DFT results

formula  space group  method  remark  transverse speed of sound in a polycrystal [km/s]  elastic Debye temperature [K]  measured
MgZn₄S₄Te  P1, no. 1  SevenNet-l3i5 (machine-learned potential)  -  2.396  283.3  -
BaAgAuSiSe₄  C2, no. 5  PET-OMat-S (machine-learned potential)  -  1.313  144.6  -
Hf₄Sn₂Bi₃Sb₃  Fmm2, no. 42  MACE-MPA-0 (machine-learned potential)  -  1.832  208.9  -
NaAuS  Cmcm, no. 63  PBEsol  -  1.146  135.1  -
Pt10CuNi  Imm2  r2SCAN  doubtful  1.607  220.5  -
Mg₃VO₄  P2/c, no. 13  PBEsol  -  5.108  800.2  -
Rh  P6₃/mmc, no. 194  PBEsol  -  3.489  485.8  Rh (Fm-3m): transverse speed of sound = 3.64 km/s (polycrystal); Rh (phase not stated): Debye temperature = 480 K (low temperature limit)
Ti6Al3CN2  Cm  MACE-MPA-0 (machine-learned potential)  -  4.821  669.9  -
Y₂Ni₄Ge₂SbAs  Amm2, no. 38  PET-OMat-S (machine-learned potential)  -  2.312  300.3  -
Ba4MgCdBi4  Cm  SevenNet-l3i5 (machine-learned potential)  -  1.037  99.68  -
Ga₄BAs₅  I4̄m2, no. 119  PBEsol  -  3.039  365.6  -
Ba4Zn2AsP3  Cm  PET-MAD-S 1.6+D3(BJ) (machine-learned potential)  -  2.005  219.3  -
MgF2  Pa-3  PBEsol  -  4.168  640.2  MgF2 (rutile, P42/mnm): transverse speed of sound = 4.14 km/s (polycrystal); MgF2 (tetragonal, P42/mnm): Debye temperature = 535 K (single crystal)
Co₂PdNi₃As₃  Amm2, no. 38  PET-OMat-S (machine-learned potential)  -  2.235  320.8  -
Cd₆Te₃S₂Se  Cm, no. 8  Stillinger-Weber (force field)  -  2.170  232.4  -
Mg2Sn3PbAs4  Pm  MACE-MPA-0 (machine-learned potential)  -  1.737  196.7  -
Cu₃AgGe₂Se₂Te₄  P1, no. 1  PET-OMat-S (machine-learned potential)  -  1.625  181.9  -
Al₃GaO₆  Cm, no. 8  PBEsol  -  4.719  733.0  -
In₅GaTe₄  C2/m, no. 12  MACE-MPA-0 (machine-learned potential)  -  1.528  161.0  -
AgPt₂Cu  Pmmm, no. 47  PBEsol  -  1.699  234.4  -
MgLuNO  Pmma  HSE06  -  2.909  405.1  -
TaCuGaAl  Pmmm, no. 47  HSE06  -  3.112  419.5  -
Sr3AsSb  Pmmn  PBEsol  -  2.161  219.8  -
Sc₂Ti₃Ir  R3̄m, no. 166  PBEsol  -  2.263  289.3  -